Ca3Au [Pnma] by r²SCAN+rVV10 → volume 32.4 A^3/atom; vs experimental value: volume = 33.03 Å³/atom (diffraction)
K3AuTe [Cmcm] by DD-r²SCANH with spin-orbit coupling → energy by which the lowest direct gap exceeds the band gap with the DD-r2SCANH functional 0.00 eV
SmAuGa [Pnma] by linear response in r²SCAN → electron-phonon mass enhancement parameter λ 0.547
ScPtIn [P-62m] by r²SCAN → formation energy from the elements -1.03 eV per atom
chalcopyrite CuAlSe2 by an optimally tuned hybrid with spin-orbit coupling → calculated electronic band gap 2.56 eV; vs experimental value: band gap = 2.6 eV
ThGeO4 [I4_1/amd] by Boltzmann equation in r²SCAN → proportion of κL due to wave-like phonon tunnelling at 300 K (Boltzmann equation, r2SCAN) 2.55 %, r2SCAN Boltzmann-transport lattice thermal conductivity anisotropy (highest/lowest direction) at 300 K 1.14, smallest principal value of the lattice thermal conductivity tensor at 300 K from the Boltzmann transport equation with r²SCAN 10.68 W m⁻¹ K⁻¹, mean fractional phonon linewidth at T = 300 K from r²SCAN Boltzmann transport calculations 1.29 %, average lattice thermal conductivity at 300 K from the Boltzmann transport equation with r2SCAN 11.19 W m⁻¹ K⁻¹, mean phonon thermal conductivity κph at 300 K and 20 nm grain size calculated with the r2SCAN functional 3.84 W m⁻¹ K⁻¹
Sc6Ru5Ag [Immm] by r²SCAN → r2SCAN plasma frequency 5.29 eV, line resistivity at 8 nm linewidth and 300 K (square cross-section, r2SCAN) 16.5 μΩ·cm, phonon-limited resistivity at 77 K from the Ziman formula (r2SCAN) 1.21 μΩ·cm, Drude relaxation time at 300 K 20.82 fs, phonon-limited (1/ρ)(dρ/dT) at T = 300 K from r2SCAN 0.369 % per K, ρ_max/ρ_min over crystal directions in r2SCAN 1.13
glaserite-type Tl2MoO4 [P-3m1] by r²SCAN → net magnetization 0.00 μB per atom